First-principles data

[GGA-PBE] Li4MnN5 (space group P-3): density = 1.90 g/cm^3, energy relative to competing phases = 145 meV per atom, cohesive energy (E_coh) = 3.97 eV atom⁻¹
[GGA-PBE] Li4CuB4 (space group P-3m1): computed Eg = 0.00 eV
[a learned potential, on a structure that the potential relaxed and DFT didn't] BiFeO3 (space group Cmcm): MLIP-relaxed volume (no DFT relaxation) = 11.92 Å³ per atom, MLIP formation energy (MLIP-relaxed structure, no DFT relaxation) = -1.386 eV atom⁻¹, machine-learned force field energy above the hull of competing phases (MLFF-optimised geometry, not optimised by DFT) = 82 meV per atom; vs measured: BiFeO3 (R3c): volume = 12.46 Å³/atom (298 K, diffraction)
[r²SCAN] cubic antiperovskite Ca3PbO: shear modulus G = 50.4 GPa, elastic modulus = 117 GPa